First-principles data

## SiO2 (Fd-3m), -1% biaxial strain in the (110) plane
PET-OMAD-S+D3(BJ) (machine-learned potential) results
average volume per atom: 16.8 Å³/atom
measured: unstrained SiO2 (Fd-3m): volume 15.04 Å³/atom (diffraction)

## C2 Nb1 Ta1 (P4/mmm, tetragonal)
optB86b-vdW results
average volume per atom: 11.2 Å³/atom

## Al2 In1 O6 Sc1 (P-3m1, trigonal), pressure: 6 GPa
PBEsol results
average volume per atom: 10.3 Å³/atom

## Mo1 Si6 W2 (C222, orthorhombic), under biaxial strain of +1% in the (001) plane
PBE results
average volume per atom: 13.8 Å³/atom

## Mg1 O4 Pb3 (I4mm, tetragonal), under biaxial strain of +0.75% in the (001) plane
rev-vdW-DF2 results
average volume per atom: 19.5 Å³/atom

## Mo1 Si8 Ti4 W3 (Pm, monoclinic)
r²SCAN results
average volume per atom: 14.3 Å³/atom

## wurtzite SiGe (P63mc), -3% uniaxial strain along [11-20]
GFN1-xTB (tight binding) results
average volume per atom: 22.8 Å³/atom

## AgCuSn2 (Pnnm)
PBE results
average volume per atom: 21.5 Å³/atom

## C1 Si5 (I-4m2, tetragonal)
PBEsol results
average volume per atom: 16.4 Å³/atom

## Ag1 Al8 Cu4 Ir3 (Cm, monoclinic)
PBE results
average volume per atom: 15.2 Å³/atom

## NaSr2OsS6 (Fm-3m)
PBE results
average volume per atom: 23.4 Å³/atom

## Hf3 N8 Si3 (R-3m, rhombohedral)
rev-vdW-DF2 results
average volume per atom: 10.8 Å³/atom

## Hg1 Sr1 (Pm-3m, cubic)
r²SCAN results
average volume per atom: 31.3 Å³/atom
measured: volume 30.16 Å³/atom (diffraction)

## ZrGeO4 (zirconium germanate) (I-4m2, tetragonal)
rigid-ion Morse (force field) results
remark: doubtful: it relaxed to a cell whose proportions differ from the given one's by over 8%
average volume per atom: 12.3 Å³/atom
measured: ZrGeO4 (I41/a): volume 10.41 Å³/atom (diffraction)

## S1 Se2 Sn6 Te3 (C2/m, monoclinic), under biaxial strain of -1% in the (001) plane
LDA results
average volume per atom: 27.2 Å³/atom

## Cd2 S1 Te1 (P4/mmm, tetragonal)
SevenNet-l3i5 (machine-learned potential) results
average volume per atom: 25.0 Å³/atom

## Hf1 Pd1 Se4 (P2/m, monoclinic)
rVV10 results
average volume per atom: 23.7 Å³/atom

## Hg1 Se2 Te2 Zn3 (Pmm2, orthorhombic), under biaxial strain of +1% in the (001) plane
PBEsol results
average volume per atom: 26.7 Å³/atom

## β-silicon nitride (P6_3/m, hexagonal), [1-100] axis strained uniaxially by +2.4%
PET-OMat-S (machine-learned potential) results
average volume per atom: 10.7 Å³/atom
measured: unstrained Si3N4 (P63/m): volume 10.39 Å³/atom (150 K, diffraction)

## L12 AuCu3 (Pm-3m), at 12 GPa
PBEsol results
average volume per atom: 12.1 Å³/atom
measured: AuCu3 (Pm-3m) at ambient pressure: volume 13.08 Å³/atom (diffraction)

## corundum-type titanium(III) oxide (R-3c, rhombohedral)
PBE results
average volume per atom: 10.5 Å³/atom
measured: volume 10.44 Å³/atom (diffraction)

## O6 Sn1 Sr1 Zr2 (Amm2, orthorhombic)
MACE-MPA-0 (machine-learned potential) results
average volume per atom: 15.0 Å³/atom

## Re1 Ti1 (Cmmm, orthorhombic)
PET-OMat-S (machine-learned potential) results
average volume per atom: 15.3 Å³/atom
measured: Re1 Ti1 (Pm-3m): volume 15.16 Å³/atom (diffraction)

## C2 Si1 Ta1 (P3m1, trigonal), ordered P3m1 structure with 12% unlike-atom pairs
PBEsol results
average volume per atom: 12.1 Å³/atom